Calculated properties

- chalcopyrite CuInS2 [I-42d]: PBE0 (remark: without LO-TO splitting) highest-frequency Γ mode without LO–TO splitting 330 cm-1; vs lab value: highest zone-centre phonon = 328 cm⁻¹ (infrared spectroscopy)
- fluorite-type strontium chloride: revPBE+D3 (remark: without LO-TO splitting) highest-frequency Γ mode without LO–TO splitting 183 cm-1
- rock-salt SrO [Fm-3m]: revTPSS (remark: without LO-TO splitting) highest-frequency Γ mode without LO–TO splitting 206 cm-1; vs lab value: highest zone-centre phonon = 227 cm⁻¹ (infrared dielectric response)
- orthorhombic gadolinium orthoferrite: RPBE (remark: without LO-TO splitting) highest-frequency Γ mode without LO–TO splitting 531 cm-1; vs lab value: highest zone-centre phonon = 640.5 cm⁻¹ (powder, 80 K, Raman)
- rock salt potassium bromide [Fm-3m]: MS2 (remark: without LO-TO splitting) highest-frequency Γ mode without LO–TO splitting 113 cm-1; vs lab value: KBr (Fm-3m): highest zone-centre phonon = 115 cm⁻¹ (film, far-infrared transmission)
- B1 lithium chloride: HSE06 (remark: without LO-TO splitting) highest-frequency Γ mode without LO–TO splitting 175 cm-1; vs lab value: LiCl (Fm-3m): highest zone-centre phonon = 201 cm⁻¹ (film, far-infrared transmission)
- manganese tungstate [P2/c]: PBEsol (remark: without LO-TO splitting) highest-frequency Γ mode without LO–TO splitting 779 cm-1; vs lab value: highest zone-centre phonon = 885 cm⁻¹ (wolframite, highest Raman-active mode (Ag); infrared modes not listed, Raman spectroscopy)
- scheelite-type barium tungstate: r2SCAN+D4 (remark: without LO-TO splitting) highest-frequency Γ mode without LO–TO splitting 940 cm-1; vs lab value: highest zone-centre phonon = 924 cm⁻¹ (scheelite, tetragonal, powder, Raman)
- rock salt lithium bromide: vdW-DF3-opt2 (remark: without LO-TO splitting) highest-frequency Γ mode without LO–TO splitting 175 cm-1; vs lab value: LiBr (Fm-3m): highest zone-centre phonon = 171 cm⁻¹ (film, 295 K, far-infrared transmission minimum)
- RuO2 [P42/mnm]: optB88-vdW (remark: without LO-TO splitting) highest-frequency Γ mode without LO–TO splitting 693 cm-1; vs lab value: highest zone-centre phonon = 715 cm⁻¹ (rutile, B2g, highest of Raman-active modes only, Raman scattering)
- tungsten oxytetrachloride [I4]: r²SCAN (remark: without LO-TO splitting) highest-frequency Γ mode without LO–TO splitting 832 cm-1
- chalcostibite CuSbS2 [Pnma]: HSE06+D3 (remark: without LO-TO splitting) highest-frequency Γ mode without LO–TO splitting 372 cm-1; vs lab value: CuSbS2 (orthorhombic chalcostibite, Pnma): highest zone-centre phonon = 332 cm⁻¹ (film, Raman spectroscopy)
- zincite (zinc oxide): AM05 (remark: without LO-TO splitting) highest-frequency Γ mode without LO–TO splitting 528 cm-1; vs lab value: highest zone-centre phonon = 551.7 cm⁻¹ (single crystal, 10 K, inelastic neutron scattering)
- spinel CdCr2O4 [Fd-3m]: B3LYP (remark: without LO-TO splitting) highest-frequency Γ mode without LO–TO splitting 688 cm-1; vs lab value: highest zone-centre phonon = 647 cm⁻¹ (cubic spinel, single crystal, 290 K, Raman scattering)
- potassium sulphate [Pnma]: BEEF-vdW (remark: without LO-TO splitting) highest-frequency Γ mode without LO–TO splitting 1115 cm-1; vs lab value: highest zone-centre phonon = 1146 cm⁻¹ (powder, Raman)
- cubic BaZrO3 [Pm-3m]: LDA (remark: without LO-TO splitting) highest-frequency Γ mode without LO–TO splitting 526 cm-1; vs lab value: highest zone-centre phonon = 520 cm⁻¹ (cubic perovskite, ceramic, IR spectroscopy)
- rock salt europium selenide: optB88-vdW (remark: without LO-TO splitting) highest-frequency Γ mode without LO–TO splitting 140 cm-1; vs lab value: zone-centre TO phonon = 127 cm⁻¹ (face centered cubic)
- T′-neodymium cuprate: AM05 (remark: without LO-TO splitting) highest-frequency Γ mode without LO–TO splitting 507 cm-1; vs lab value: highest zone-centre phonon = 511 cm⁻¹ (tetragonal T' structure, single crystal, infrared reflectivity)
- 2H-aluminum nitride: optB88-vdW (remark: without LO-TO splitting) highest-frequency Γ mode without LO–TO splitting 717 cm-1; vs lab value: AlN (F-43m): highest zone-centre phonon = 646 cm⁻¹ (film, infrared spectroscopic ellipsometry)
- platinum diselenide [P-3m1]: r²SCAN (remark: without LO-TO splitting) highest-frequency Γ mode without LO–TO splitting 230 cm-1
- bismuth telluroiodide [P3m1]: PBE0 (remark: without LO-TO splitting) highest-frequency Γ mode without LO–TO splitting 154 cm-1; vs lab value: highest zone-centre phonon = 150 cm⁻¹ (trigonal layered ambient-pressure phase, single crystal, polarised Raman spectroscopy)
- mohite (dicopper tin trisulfide): OFR2 (remark: without LO-TO splitting) highest-frequency Γ mode without LO–TO splitting 347 cm-1
- rhombohedral tetracesium lead hexabromide: vdW-DF-cx (remark: without LO-TO splitting) highest-frequency Γ mode without LO–TO splitting 122 cm-1; vs lab value: Cs4PbBr6 (R-3c): highest zone-centre phonon = 126 cm⁻¹ (film, Raman spectroscopy)
- carbon [Fd-3m]: PET-MAD, harmonic, on a structure that the potential relaxed and DFT didn't (remark: without LO-TO splitting) highest-frequency Γ mode without LO–TO splitting 1262 cm-1; vs lab value: highest zone-centre phonon = 1333 cm⁻¹ (diamond, single crystal, confocal micro-Raman)
- zinc blende copper iodide: RPBE (remark: without LO-TO splitting) highest-frequency Γ mode without LO–TO splitting 104 cm-1; vs lab value: highest zone-centre phonon = 133 cm⁻¹ (single crystal, 80 K, Raman)
- monoclinic cupric oxide: PBEsol, harmonic, on the crystal relaxed again in that (remark: without LO-TO splitting) highest-frequency Γ mode without LO–TO splitting 539 cm-1; vs lab value: highest zone-centre phonon = 625 cm⁻¹ (monoclinic (tenorite), powder, 300 K, Raman spectroscopy)
- rock salt potassium chloride: SCAN (remark: without LO-TO splitting) highest-frequency Γ mode without LO–TO splitting 151 cm-1; vs lab value: highest zone-centre phonon = 145.4 cm⁻¹
- rock-salt PbSe [Fm-3m]: LAK (remark: negative for an imaginary frequency, so the structure is unstable in this method; without LO-TO splitting) highest-frequency Γ mode without LO–TO splitting -50 cm-1; vs lab value: zone-centre TO phonon = 44 cm⁻¹ (NaCl type, 77 K)
- V4KO10 [Cmcm]: r2SCAN+D4 (remark: without LO-TO splitting) highest-frequency Γ mode without LO–TO splitting 1082 cm-1
- neodymium vanadate [I41/amd]: PET-OMat, harmonic, on a structure that the potential relaxed and DFT didn't (remark: without LO-TO splitting) highest-frequency Γ mode without LO–TO splitting 852 cm-1; vs lab value: highest zone-centre phonon = 871 cm⁻¹ (zircon, single crystal, 298 K, A1g, highest Raman-active mode)
- LiF [Fm-3m]: HSE06+D3 (remark: without LO-TO splitting) highest-frequency Γ mode without LO–TO splitting 337 cm-1; vs lab value: highest zone-centre phonon = 305.2 cm⁻¹
- hcp zinc: HSE06 (remark: without LO-TO splitting) highest-frequency Γ mode without LO–TO splitting 129 cm-1; vs lab value: highest zone-centre phonon = 4.57 THz (hcp, 80 K, Γ3+ mode)